DFT results

Within r2SCAN+D4, wulfenite (PbMoO4) (I41/a, no. 88) is found to have a cell volume per atom of 15.0 Å³ per atom. Measurements on PbMoO4 (I41/a) find a volume of 14.90 Å³/atom (diffraction).
Li4GeS4 (Pnma, no. 62) was studied in HSE, where its cell volume per atom equals 18.6 Å³ per atom. As measured, it has a volume of 18.59 Å³/atom (diffraction).
Within optB86b-vdW, half-Heusler LuPtBi is found to have a longitudinal elastic wave velocity of 3.43 km/s, a shear wave velocity of 1.78 km/s and a θ_D of 205 K. In experiments on it, the Debye temperature is 190 K (cubic half-Heusler, calorimetric, specific heat).
CsLu7Se11 (Cmce, no. 64) was studied in B3LYP, where its calculated lowest direct bandgap equals 3.05 eV.
zincblende InSb was studied in revPBE+D3, where its zone-center transverse-optic mode frequency ω_TO equals 177 cm-1. Measurements on InSb (F-43m) find a zone-centre TO phonon of 179.8 cm⁻¹ (Raman).
LiNb3O8 (P21/c) was studied in B3LYP, where its unit-cell edge length a equals 7.580 Å, its b equals 5.060 Å, its unit-cell parameter c equals 15.467 Å and its β angle equals 106.76 °. In the lab, it shows a = 7.456 Å (powder X-ray diffraction, on the paper's own axes).
Within rVV10, KTaO3 (Pm-3m, no. 221) is found to have a longitudinal elastic wave velocity of 7.22 km/s, a shear wave velocity of 4.24 km/s and a θ_D of 588 K. In experiments on KTaO3 (Pm-3m), the Debye temperature is 594 K (cubic perovskite, from elastic constants, low-temperature limit).
alpha-Ti3SiC2 was studied in HSE06+D3, where its isotropic modulus of rigidity equals 178 GPa, its Young's modulus (isotropic average) equals 422 GPa, its isotropic Poisson's ratio equals 0.187, its C11 equals 443 GPa, its C12 equals 102 GPa and its C13 equals 124 GPa. When Ti3SiC2 (P63/mmc) is measured, the shear modulus is 134 GPa (ceramic), the Young's modulus is 325 GPa and the Poisson's ratio is 0.2 (polycrystal).
kagome Fe3Sn2 (R-3m, no. 166) was studied in HSE06+D3, where its cell volume per atom equals 16.4 Å³ per atom.
NbAu2 (P6/mmm, no. 191) was studied in r2SCAN0, where its unit-cell edge length a equals 4.650 Å and its unit-cell parameter c equals 2.708 Å. Measurements on it find a = 4.63, c = 2.73 Å (diffraction).
Within RPBE, NaBa2Cu3S5 (C2/m) is found to have a cell volume per atom of 22.7 Å³ per atom. In experiments on NaBa2Cu3S5 (C2/m), the volume is 21.12 Å³/atom (150 K, diffraction).
tetragonal perovskite PbTiO3 (on the r2SCAN structure) was studied in CAM-B3LYP, where its calculated bandgap equals 6.01 eV.
NaYTe4O10 (P42/nbc, no. 133) was studied in r2SCANh, where its calculated lowest direct bandgap equals 4.52 eV.
inverse spinel NiFe2O4 (Imma, no. 74) was studied in r²SCAN, where its cell volume per atom equals 10.2 Å³ per atom.
Within vdW-DF-cx, fluorite-type LaH2 (Fm-3m, no. 225) is found to have a net magnetic moment μ of 0.00 μB per atom.
rocksalt KI was studied in BLYP, where its C33 equals 19.6 GPa, its C44 equals 4.1 GPa and its C66 equals 4.1 GPa. As measured, it has a C44 of 3.64 GPa (cubic, single crystal, 300 K).